Calculated properties

At the WC level, C₃Si₂Sn [Cm] (biaxial ε∥ = -1.5%, (001) plane) shows a calculated lowest direct bandgap of 1.119 eV.
At the PBEsol level, PZT 50/50 (Pb₂ZrTiO₆) [P4mm] (+1% axial strain in the [100] direction) shows a calculated lowest direct bandgap of 2.280 eV.
According to HSE06, Ba₂O₆SnTi [P4/mmm] has a calculated lowest direct bandgap of 4.361 eV.
According to r2SCAN, Ba₂O₆TiZr [Fm3̄m] has a calculated lowest direct bandgap of 2.705 eV.
When Al0.75Ga0.25N (alloy, wurtzite, P63mc) is measured, the band gap is 5.25 eV (film, 300 K, deep-UV photoluminescence). According to HSE06@PBE, Al3GaN4 [Pm-3m] (at 8 GPa) has a calculated lowest direct bandgap of 3.510 eV.
At the PBEsol+U level, PbTiO3 [R3m] shows a calculated lowest direct bandgap of 2.432 eV.
At the GLLB-SC level, CdHgS2 [Cm] (+1% uniaxial strain along [100], other dimensions held) shows a calculated lowest direct bandgap of 1.060 eV.
According to HSE06@PBE, a sheet of In3Se2S has a calculated lowest direct bandgap of 2.228 eV.